Simulation summary

AlSb (F-43m), (110) surface, 15.4 Å film by DFT (PBE) => VBM depth below vacuum 4.81 eV; vs measured: ionisation energy = 5.22 eV ((110) face)
monoclinic ordered Mg0.5Zn0.5O (C2/m), (010) face, 6.0 Å thick film by vdW-DF-cx => VBM depth below vacuum 4.60 eV
monoclinic ordered Sb2S1.5Te1.5 (Cm), ultrathin sheet, 1L nanosheet by PBE+D3 (remark: doubtful) => VBM depth below vacuum 5.79 eV
trigonal GaAl2PAs2 (P3m1), (11-20) face, 4.0 Å thick film by r2SCAN meta-GGA => VBM depth below vacuum 5.87 eV
K2PtH4 (I4/mmm), (100) surface, 14.2 Å film by PBE0@PBE => VBM depth below vacuum 6.35 eV
stishovite (silicon(IV) oxide), (100) face, 10.5 Å thick film by LAK => VBM depth below vacuum 9.10 eV; vs measured: SiO2 (amorphous): ionisation energy = 9.4 eV
Ge5Si2C (P3m1), (11-20) surface, 7.5 Å film by DFT (PBEsol) => VBM depth below vacuum 4.93 eV
trigonal SrBi2O6 (P-31m), (11-20) face, 8.4 Å thick film by r2SCAN meta-GGA => VBM depth below vacuum 7.22 eV
rhombohedral NaBiS2 (sodium bismuth disulfide) (R-3m), (11-20) face, 8.1 Å thick film by HSE06 hybrid DFT => VBM depth below vacuum 5.23 eV
rock salt aluminium nitride, (001) face, 4.0 Å thick film by HSE06+D3(BJ) => VBM depth below vacuum 5.60 eV; vs measured: AlN (P63mc): ionisation energy = 9.5 eV (air-exposed epitaxial film, unchanged after sputter and anneal, synchrotron ARUPS)
rhombohedral ordered Al0.75In0.25As0.25Sb0.75 (R3m), (11-20) face, 8.7 Å thick film by rev-vdW-DF2 => VBM depth below vacuum 4.75 eV
WMoS2Se2 (Pm), sheet, 2 layers by HSE06@PBE (remark: doubtful) => VBM depth below vacuum 4.57 eV
rhombohedral SrZrO2 (R3m), (11-20) face, 5.4 Å thick film by DFT (PBE) => VBM depth below vacuum 1.76 eV
β-Si3N4 (P63/m), (0001) surface, 5.8 Å film by r2SCAN meta-GGA => VBM depth below vacuum 6.42 eV
monoclinic Tl2Ti2AsPSe10 (Cm), ultrathin sheet, 1L nanosheet by rev-vdW-DF2 => VBM depth below vacuum 5.84 eV
w-BN (P63mc), (11-20) surface, 11.5 Å film by DFT-LDA => VBM depth below vacuum 7.01 eV